HfMn2As2 (space group I4/mmm) | revTPSS | calculated bandgap energy 0.0 eV
CoIr2Si2 (space group P-3m1) | AM05 | density of states N(E) averaged over approximately EF ± 0.4 eV 0.318 states/eV per atom
RhCo4 (space group C2/m) | DFT-PBEsol | density of states N(E) averaged over approximately EF ± 0.4 eV 1.332 states/eV per atom | spin polarization P close to the Fermi level -35.79 % | largest atomic spin magnetic moment 1.680 μ_B
Ti2Pd3Pt3 (space group R-3m), 1 + 1 superlattice | PET-OMAD-S (machine-learned potential) | K0 212 GPa
La2Ni4InPb (space group Pmm2), 1/1 superlattice | DFT-r2SCAN | calculated density 8.720 g/cm3 | average nearest-neighbour interatomic distance 2.608 Å | cell length a 4.107 Å | unit-cell edge length b 5.317 Å | unit-cell parameter c 7.277 Å | avg. distance from In to its 4 NNs 2.649 Å
IrRhSi2 (space group Pmn21), 2/2 superlattice | DFT-PBEsol | formation energy per atom -0.8 eV per atom
BaNiSn (space group C2/m) | DFT (LDA) (remark: doubtful: it includes the strain energy of another functional's geometry) | formation energy per atom -0.4 eV per atom
NiO2, two-dimensional crystal, double layer, interlayer rotation 180°, O–O eclipsed across the interface | HISS | VBM depth below vacuum 10.5 eV
BaSrAu3Al4As (space group Pmm2), 1/1 superlattice | DFT-PBEsol | density of states N(E) averaged over approximately EF ± 0.4 eV 0.472 states/eV per atom | max. Γ phonon freq. (computed cell) 297.4 cm⁻¹
Ca2HfTiSb4 (space group P21/m), 2/2 superlattice | r2SCAN-L | density of states N(E) averaged over approximately EF ± 0.4 eV 0.361 states/eV per atom
Ba3STeSe (space group P2/m), 1/1 superlattice | DFT-HSE06 | avg. distance from Se to its 6 NNs 3.375 Å | avg. distance from Te to its 6 NNs 3.413 Å
GdLuO3 (space group P-3m1), 2/2 superlattice | DFT-PBEsol (remark: doubtful) | me* 7.13 mₑ
BaPd2Ga (space group R-3m) | DFT-r2SCAN | formation energy per atom -0.7 eV per atom
Cd4MgHgSe4Te2 (space group Pmn21), 2 + 2 superlattice | MS2 (remark: doubtful: it includes the strain energy of another functional's geometry) | formation energy per atom -0.6 eV per atom
Mo3MnSn2C2 (space group P3m1) | PBEsol+DMFT | maximum PM-phase persistent d-shell moment 0.785 μ_B | largest instantaneous d-shell magnetic moment 2.083 μ_B | quasiparticle mass renormalization 1.438
Sc4Ir2CoNi (space group R-3m), 2 + 2 superlattice | DFT-PBEsol | calculated density 9.051 g/cm3 | average nearest-neighbour interatomic distance 2.716 Å | cell length a 4.456 Å | unit-cell parameter c 43.66 Å | avg. distance from Co to its 8 NNs 2.722 Å | avg. distance from Ni to its 8 NNs 2.735 Å
tetragonal GeO2 | RPA@r2SCAN | formation energy per atom -1.9 eV per atom [observed: formation enthalpy -580.1 kJ/mol (298.15 K)]
K2BiSbS2Te2 (space group P21/m), 2/2 superlattice | MACE-MPA-0 (machine-learned potential) | K0 23 GPa
Ca2VO3 (space group P-3m1) | DFT-r2SCAN (remark: not the ground state) | formation energy per atom -2.9 eV per atom
AgInS2 (space group R-3m) | mTASK | calculated bandgap energy 0.5 eV [observed: AgInS2 (orthorhombic): band gap 1.98 eV (bulk value)]
Co4Ni4N (space group I4/mmm), 1/1 superlattice | DFT-r2SCAN | density of states N(E) averaged over approximately EF ± 0.4 eV 0.954 states/eV per atom | spin polarization P close to the Fermi level -72.32 % | largest atomic spin magnetic moment 1.704 μ_B
WMoAsPBr2 (space group P3m1), 1/1 superlattice | r2SCAN+D3(BJ) | direction-averaged hole mass mh (harmonic mean) 6.345 mₑ
SrCaAg2AsP (space group P3m1), 1 + 1 superlattice | DFT-HSE06 | calculated bandgap energy 0.6 eV
VSiO2 (space group R-3m) | PET-OMat-S (machine-learned potential) (remark: doubtful: it relaxed to a cell whose proportions differ from the given one's by over 8%) | volume 11 Å³/atom